SrCdAsI [R-3m, no. 166], +2% biaxial strain in the (0001) plane, other dimensions held; rVV10 (remark: without LO-TO splitting); highest Γ-point phonon frequency 161 1/cm
MoWAl [Cmcm, no. 63]; vdW-DF2; atomic volume 16.5 Å^3/atom
PoGa2S4 [I4/m, no. 87]; DFT-r2SCAN; CBM effective mass 0.39 m0
In3Se2 [C2/m, no. 12]; vdW-DF-cx; mean density of states in a window of roughly ±0.4 eV centred on EF 0.272 states/eV per atom
monoclinic ZnMoO4; DFT-r2SCAN; atomic volume 10.9 Å^3/atom; vs observed: ZnMoO4 (P-1): volume = 14.27 Å³/atom (diffraction)
Ca2LaNbO6 [R3, no. 146], at 8 GPa; DFT-PBEsol (remark: without LO-TO splitting); highest Γ-point phonon frequency 745 1/cm
Nb2Cr3Mo [R-3m, no. 166]; DFT-PBEsol; polycrystalline longitudinal elastic wave velocity vl 6.104 km/s; speed of sound (shear waves, polycrystal) 2.553 km/s; θD^el 353.9 K
Sr3GaO [Pm-3m, no. 221]; SevenNet-l3i5 (machine-learned potential); polycrystalline longitudinal elastic wave velocity vl 3.825 km/s; speed of sound (shear waves, polycrystal) 2.197 km/s; θD^el 240.5 K
KAgTe [P-6m2, no. 187]; DFT-r2SCAN; ΔHf -0.76 eV per atom
Fr2AsIBr4 [I4mm], on the lattice of Fr2PIBr4; DFT-HSE06; calculated band gap 3.31 eV
Pb2HfTiO6 [R3]; DFT-PBEsol; calculated direct band gap 2.716 eV
BaSrCa2O2Te2 [P3m1, no. 156]; DFT-HSE06; ΔHf -2.15 eV per atom
TaPt2 [Cmcm, no. 63], +1.5% uniaxial strain along [100]; DFT-r2SCAN; frequency of the lowest Γ-point optical mode (negative values denote imaginary frequencies) 48.76 1/cm
monoclinic Ga2S3, -1.2% biaxial strain in the (001) plane; DD-RSH-CAM; calculated direct band gap 3.526 eV; vs observed: unstrained Ga2S3 (Cc): band gap = 3.4 eV
WMo2 [P4/nmm, no. 129]; DFT-PBEsol (remark: doubtful); mean density of states in a window of roughly ±0.2 eV centred on EF 0.562 states/eV per atom
TlScCdF6 [P312, no. 149]; r2SCAN+SOC; ΔHf -3.09 eV per atom
Nb2Si [I4/mcm, no. 140], on the lattice of Zr2Si; PBEsol+DMFT; maximum long-time d-shell magnetic moment in the paramagnetic phase 0.103 μB; max. instantaneous d moment 1.763 μB; quasiparticle mass renormalisation 1.134
La3CoSn [Pm-3m], +1.6% biaxial strain in the (111) plane, other dimensions held; DFT-PBEsol; mean density of states in a window of roughly ±0.2 eV centred on EF 0.778 states/eV per atom; E_strain 5.652 meV atom⁻¹; avg. in-plane stress (+ = tension) 1.953 GPa
MoPdNi4 [F-43m, no. 216]; DFT-r2SCAN; atomic volume 11.8 Å^3/atom
KBa2SbO [P4/mmm, no. 123]; mBJ; harmonic average of the effective mass of holes over crystal directions 0.379 m0
InAl2BAs4 [R3m, no. 160]; DFT-r2SCAN; atomic volume 22.0 Å^3/atom
PtSe [P4_2/mmc, no. 131]; optB88-vdW; atomic volume 22.5 Å^3/atom
Ti2Ni2GeSi [R3m]; PET-OMat-S (machine-learned potential); arithmetic mean of the Voigt and Reuss shear moduli 85.80 GPa; isotropic Young's modulus in the Voigt–Reuss–Hill (VRH) scheme 216.1 GPa; C11 265.7 GPa; C12 93.54 GPa; C13 89.58 GPa; C33 269.5 GPa
VRuPtAu [Pmmm, no. 47]; DFT (LDA); mean density of states in a window of roughly ±0.4 eV centred on EF 1.020 states/eV per atom; degree of spin polarisation around EF 40.20 %; highest spin moment of any atom 0.893 μB